Q: What does PBE give for the (100) surface plane of Si2CN4 (Aea2, #41) (film thickness 8.3 Å)?
A: The surface energy is 1.22 J/m2.

Q: What does MACE-MPA-0+D3(BJ) (machine-learned potential) give for SnZnSe2 (R3m)?
A: The shear modulus (Hill average) is 11.89 GPa, the Young's modulus (Hill average) is 31.42 GPa, the elastic constant C11 is 66.59 GPa, the elastic constant C12 is 29.66 GPa, the elastic constant C13 is 10.37 GPa and the elastic constant C33 is 42.87 GPa.

Task: estimate the PBEsol result for the (11-20) surface plane of L11 PtCo (film thickness 6.8 Å).
Answer: net magnetic moment 1.17 μB/atom

Q: What does MACE-MPA-0 (machine-learned potential) give for a sheet of Hf2TiSe6 (C2/m) (1 layer) (remark: doubtful: it includes the strain energy of another functional's geometry)?
A: The formation energy is -1.26 eV/atom.

Task: estimate the r²SCAN+rVV10 result for hexagonal tungsten trioxide (P6/mmm, #191).
Answer: formation energy -2.27 eV/atom
Measurements on WO3 (P21/c) find a formation enthalpy of -201.45 kcal/mol (298 K, yellow form).

Task: estimate the PBE result for the (010) surface of K2NaAlAs2 (Ibam) (22.7 Å film).
Answer: electron affinity 1.24 eV

Task: estimate the PBE result for the point defect Ge_As in Rb3As (rubidium arsenide) (P63/mmc, #194) (substituted fraction x = 1/6).
Answer: substitution energy 1.81 eV

Q: What does HSE06@PBE give for In3GaP4 (Cm, #8)?
A: The calculated band gap is 1.26 eV.
When In0.75Ga0.25P (P63mc) is measured, the band gap is 1.6 eV (nanostructure, 10 K, photoluminescence assigned to band-to-band emission).

Q: What does PBE give for CoCuSi4 (R-3m)?
A: The density of states within about 0.2 eV of the Fermi level is 0.278 states/eV per atom.

Q: What does PBE give for the (100) surface of Sr2TiSnO6 (I4/m) (11.2 Å film) (remark: doubtful: it includes the strain energy of another functional's geometry)?
A: The surface energy is 0.98 J/m2.

Task: estimate the LDA result for the (11-20) surface plane of CoAg (P-6m2, #187) (film thickness 9.3 Å).
Answer: density of states within about 0.2 eV of the Fermi level 1.262 states/eV per atom and largest spin moment on one atom 1.748 μB

Task: estimate the LDA result for the (001) surface plane of ScGaO3 (C2/m, #12) (film thickness 5.9 Å).
Answer: electron affinity 4.55 eV